tetragonal Mo2P in I4/mcm, at the lattice parameters of Mo2B
functional: hybrid DFT (HSE06)
theoretical energy band gap: 0.00 eV

trigonal Zr3Si5C8 in P3m1
functional: hybrid DFT (HSE06)
theoretical energy band gap: 1.45 eV

CaIrO3-type MgGeO3, -1% isotropic strain within the (001) plane
functional: LAK
theoretical energy band gap: 3.84 eV
lab value: unstrained MgGeO3 (Pbca): optical gap = 5.68 eV (polycrystal, 295 K, diffuse reflectance)

orthorhombic Cd3Be2S5 in Imm2
functional: PBEsol+D3(BJ)
theoretical energy band gap: 1.70 eV

orthorhombic InNbF8 in Amm2
functional: evGW0@r²SCAN
theoretical energy band gap: 8.09 eV

W2Nb3Ni in Pmmm, on the lattice of W2Mo3Ni
functional: r²SCAN+rVV10
theoretical energy band gap: 0.00 eV

In2S2Te in R3m
functional: optPBE-vdW
theoretical energy band gap: 0.00 eV

tetragonal MgZnSn2Sb4 in I-4
functional: DFT (LDA)
theoretical energy band gap: 0.18 eV

CsCuO in I4/mmm
functional: r²SCAN+D4
theoretical energy band gap: 1.28 eV

rhombohedral MoSn2S3Se3 in R3
functional: rev-vdW-DF2
theoretical energy band gap: 0.00 eV

tetragonal Ba4PBiO in I4mm
functional: DFT (LDA)
theoretical energy band gap: 0.48 eV

tetragonal Ca6SnSiO2 in P4/mmm, ordered P4/mmm structure with 67% unlike-atom pairs
functional: DFT (LDA)
theoretical energy band gap: 0.00 eV

cubic Li2MoS4 in Fd-3m
functional: evGW0@r²SCAN
theoretical energy band gap: 2.20 eV

monoclinic PtFe5 in C2/m, ferromagnetic
functional: DFT (LDA)
theoretical energy band gap: 0.00 eV

tetragonal Ga2S2Te in I41md, -3% isotropic strain within the (110) plane
functional: DFT-PBEsol
theoretical energy band gap: 1.80 eV

Mn2Fe4CoNi5 in Pmm2, +1% uniaxial strain along [010]
functional: hybrid DFT (HSE06)
theoretical energy band gap: 0.00 eV